K2ZnP2O7 (P42/mnm): theory against experiment

Volume: calculated: DFT (r2SCAN) 14.57 Å³/atom; r2SCAN+rVV10 14.29 Å³/atom | experiment: 14.56 Å³/atom (diffraction)